crystal & symmetry & expt. & functional & result \\
\hline
(01-18) MnV3Cl8 surface & P-3m1 & - & r2SCAN+U+rVV10 & surface energy 0.42 J/m² \\
VO2 & P42nm & - & phonons alone in PBEsol, with the spins held in order, at 300 K & phonon-limited resistivity at 300 K 136.01 μΩ cm; phonon-limited mean free path of electrons at 300 K 1.6 nm \\
silver antimony disulfide & Cm & AgSbS2 (miargyrite, monoclinic, Cc): band gap 1.72 eV (powder, diffuse reflectance spectroscopy) & HSE06 & calculated band gap 0.85 eV \\
Ca2LuInTe4 & Cmmm & - & r²SCAN & formation energy -1.48 eV per atom \\
Y2Au2Sn & P42/mnm & - & r²SCAN & resistivity at 300 K of a square wire 8 nm wide in r2SCAN 41.6 μΩ cm \\
Li2Cu5S5 & C2 & - & r²SCAN & volume 15.7 Å³ per atom \\
Ga2SnSe3 & P63mc & - & r2SCAN+rVV10 & volume 27.0 Å³ per atom \\
Be2Ge3O8 & P21/c & - & r²SCAN & net magnetic moment 0.00 μB per atom \\
ScTiNi2 & P4/mmm & - & r²SCAN & shear modulus 45 GPa; Young's modulus 122 GPa \\
MoRuB4 & P-6m2 & - & time-dependent r2SCAN & main peak of electron energy loss by TDDFT 25.9 eV \\
LiAs3O8 & Cmmm & - & r²SCAN & volume 9.1 Å³ per atom \\
Tl4MgNb2O8 & C2/m & - & HSE06 & volume 21.0 Å³ per atom \\